compound, symmetry, case, experimental value, theory, remark, result
Rh3Bi2S2, "R-3m, no. 166", "neutral point defect v_Rh, supercell size: 28 atoms", -, WC, -, electronic density of states near the Fermi level (within about 0.4 eV) 0.501 states/eV per atom
Sc6ZrS8, "Fm-3m, no. 225", "point defect Se_S (6-fold site), 1 of 32 replaced", -, HSE06, -, electronic density of states near the Fermi level (within about 0.4 eV) 0.410 states/eV per atom
La2PtCu3, "Fmmm, no. 69", "point defect Au_Pt, 1 of 6 replaced", -, r2SCAN+SOC, -, electronic density of states near the Fermi level (within about 0.4 eV) 0.606 states/eV per atom
TaNb2W4Mo, "Pmmm, no. 47", "neutral point defect W_Nb, supercell size: 32 atoms", -, r2SCAN+SOC, -, electronic density of states near the Fermi level (within about 0.4 eV) 0.475 states/eV per atom
Ba2Zn2GeSn, "P-6m2, no. 187", -, -, r²SCAN, -, electronic density of states near the Fermi level (within about 0.4 eV) 0.296 states/eV per atom
Ag5ZnIn, "P4/mmm, no. 123", "point defect Si_In, 1 of 4 replaced", -, WC, -, electronic density of states near the Fermi level (within about 0.4 eV) 0.330 states/eV per atom
C15 ScAl2, Fd-3m, "Y substituting for Sc, 1 in 8", -, PBEsol, -, electronic density of states near the Fermi level (within about 0.4 eV) 0.552 states/eV per atom
Pt2AuZn6, C2/m, -, -, r²SCAN, -, electronic density of states near the Fermi level (within about 0.4 eV) 0.252 states/eV per atom
TlTe, "C2/c, no. 15", "point defect Bi_Tl, 1 of 16 replaced", -, r2SCAN+SOC, -, electronic density of states near the Fermi level (within about 0.4 eV) 0.178 states/eV per atom
MgFe6Ge6, P6/mmm, -, "ordered moment 1.59 μB (for Fe, powder neutron diffraction)", r²SCAN, -, electronic density of states near the Fermi level (within about 0.4 eV) 0.452 states/eV per atom; spin polarisation of the electronic states near the Fermi level -18.43 %; maximum local spin moment 2.452 μ_B
W5Al2C3, "R-3m, no. 166", "point defect Mo_W (site 3 of 3), 1 of 20 replaced", -, HSE06, "doubtful: the cells may differ in a second way, such as a distortion that only some of them made, so their differences needn't come from the stated change", electronic density of states near the Fermi level (within about 0.4 eV) 0.448 states/eV per atom
Ta2Co, "I4/mcm, no. 140", -, -, HSEsol, -, electronic density of states near the Fermi level (within about 0.4 eV) 0.632 states/eV per atom